Simulation summary

Within SevenNet-0 (machine-learned potential), ordered In$_{0.2}$Al$_{0.8}$N [#160] is found to have a softest optical mode frequency at q = 0 (negative if unstable) of 83.52 cm^-1. TiSnPb$_{2}$O$_{6}$ [#14] was studied in SevenNet-0+D3(BJ) (machine-learned potential), where its softest optical mode frequency at q = 0 (negative if unstable) equals -165.6 cm^-1. Experiment gives unstrained ZnCO3 (R-3c) a refractive index of 1.7. Experiment gives unstrained ZnCO3 (smithsonite, R-3c) a size of the birefringence of 0.23 (at 589 nm). Within PBEsol, smithsonite (ZnCO$_{3}$) [#167] (+1% biaxial strain in the (0001) plane) is found to have a softest optical mode frequency at q = 0 (negative if unstable) of 146.9 cm^-1, a relative permittivity ε$_{r}$ (electronic contribution, averaged over directions) of 3.493, a zero-frequency electronic refractive index (directional average) of 1.869 and a signed birefringence (n$_{ε}$ − n$_{ω}$) of -0.265. Within PET-MAD-S 1.6 (machine-learned potential), Cs2Ga2Br3F3 [R3m] is found to have a softest optical mode frequency at q = 0 (negative if unstable) of -40.48 cm^-1. Within PET-OMAD-S (machine-learned potential), GeSi3 [P2/m] (-0.5% uniaxial strain along [100]) is found to have a softest optical mode frequency at q = 0 (negative if unstable) of 66.97 cm^-1. CuPt-ordered InGaSb2 [R3m] (-0.8% biaxial strain in the (0001) plane) was studied in PET-MAD-S 1.6 (machine-learned potential), where its softest optical mode frequency at q = 0 (negative if unstable) equals 40.32 cm^-1. A nanosheet of SnSb$_{2}$Te$_{4}$ was studied in PET-OMat-S (machine-learned potential), where its softest optical mode frequency at q = 0 (negative if unstable) equals 29.89 cm^-1. Within MACE-MPA-0 (machine-learned potential), W2MoSi6 [C222] (-1.5% uniaxial strain along [001], other dimensions held) is found to have a softest optical mode frequency at q = 0 (negative if unstable) of 131.1 cm^-1. ZrAl$_{2}$SrO$_{6}$ [#123] was studied in SevenNet-l3i5 (machine-learned potential), where its softest optical mode frequency at q = 0 (negative if unstable) equals -225.2 cm^-1. Within SevenNet-0 (machine-learned potential), Re2OsB2 [P4/mbm] is found to have a softest optical mode frequency at q = 0 (negative if unstable) of -55.05 cm^-1. Within PBE, wurtzite CuCl is found to have a softest optical mode frequency at q = 0 (negative if unstable) of 28.83 cm^-1. TaWSe$_{4}$ [#164] was studied in rVV10, where its softest optical mode frequency at q = 0 (negative if unstable) equals 12.40 cm^-1. InGaSSe [P-6m2] (+0.75% biaxial strain in the (0001) plane) was studied in PBE+D3(BJ), where its softest optical mode frequency at q = 0 (negative if unstable) equals 20.26 cm^-1. Within vdW-DF-C09, L10 PtPd [P4/mmm] (-1.5% biaxial strain in the (001) plane) is found to have a softest optical mode frequency at q = 0 (negative if unstable) of 136.6 cm^-1. Within PET-OMAD-S (machine-learned potential), WO3 [Pm-3m] (-2% uniaxial strain along [110]) is found to have a softest optical mode frequency at q = 0 (negative if unstable) of -204.2 cm^-1. Measurements on Al0.5Ga0.5N (alloy, P63mc) find an electronic permittivity of 4.4 (film, in the basal plane, infrared ellipsometry). ordered Al$_{0.5}$Ga$_{0.5}$N [#123] (+0.5% uniaxial strain along [110]) was studied in PBE+D3(BJ), where its softest optical mode frequency at q = 0 (negative if unstable) equals 219.7 cm^-1 and its relative permittivity ε$_{r}$ (electronic contribution, averaged over directions) equals 6.513. Within LDA, 1T-NiTe$_{2}$ is found to have a softest optical mode frequency at q = 0 (negative if unstable) of 87.77 cm^-1. Within PBE, AuB3O6 [C2] is found to have a softest optical mode frequency at q = 0 (negative if unstable) of 127.3 cm^-1. Within PET-OMat-S (machine-learned potential), zinc-blende GaP [#216] (-2% uniaxial strain along [110]) is found to have a softest optical mode frequency at q = 0 (negative if unstable) of 346.3 cm^-1. Within PBEsol, MgZn3O4 [P3m1] (+2.4% biaxial strain in the (11-20) plane) is found to have a softest optical mode frequency at q = 0 (negative if unstable) of 68.50 cm^-1. Within PBE+D3(BJ), GaAuBr$_{4}$ [#12] is found to have a softest optical mode frequency at q = 0 (negative if unstable) of -72.25 cm^-1. AlCuAg [#156] (at 9 GPa) was studied in PBEsol, where its softest optical mode frequency at q = 0 (negative if unstable) equals 92.91 cm^-1. ordered NiS$_{0.5}$Se$_{0.5}$ [#187] was studied in PBEsol, where its softest optical mode frequency at q = 0 (negative if unstable) equals 93.85 cm^-1. SnAlSr [#194] was studied in MACE-MPA-0 (machine-learned potential), where its softest optical mode frequency at q = 0 (negative if unstable) equals 40.33 cm^-1. Ge$_{5}$S$_{2}$SeTe$_{2}$ [#107] was studied in MACE-MPA-0 (machine-learned potential), where its softest optical mode frequency at q = 0 (negative if unstable) equals -110.3 cm^-1. A nanosheet of InSe was studied in PET-OMat-S (machine-learned potential), where its softest optical mode frequency at q = 0 (negative if unstable) equals 31.17 cm^-1. Within PET-OMAD-S (machine-learned potential), Mo$_{6}$SbSe$_{8}$ [#148] is found to have a softest optical mode frequency at q = 0 (negative if unstable) of 48.21 cm^-1. Within PBE, ordered Ge$_{0.625}$Si$_{0.375}$ [#156] (+0.5% biaxial strain in the (0001) plane) is found to have a softest optical mode frequency at q = 0 (negative if unstable) of 56.35 cm^-1. Within SevenNet-0 (machine-learned potential), ZnMgGeSe$_{4}$ [#12] is found to have a softest optical mode frequency at q = 0 (negative if unstable) of -84.30 cm^-1. HfTa2C3 [P-3m1] was studied in MACE-MPA-0 (machine-learned potential), where its softest optical mode frequency at q = 0 (negative if unstable) equals 100.7 cm^-1. Within PBE, a nanosheet of GaSbSTe$_{2}$ is found to have a softest optical mode frequency at q = 0 (negative if unstable) of -37.04 cm^-1. Within PBE+D3(BJ), ReMoS$_{2}$Se$_{2}$ [#187] is found to have a softest optical mode frequency at q = 0 (negative if unstable) of 32.06 cm^-1.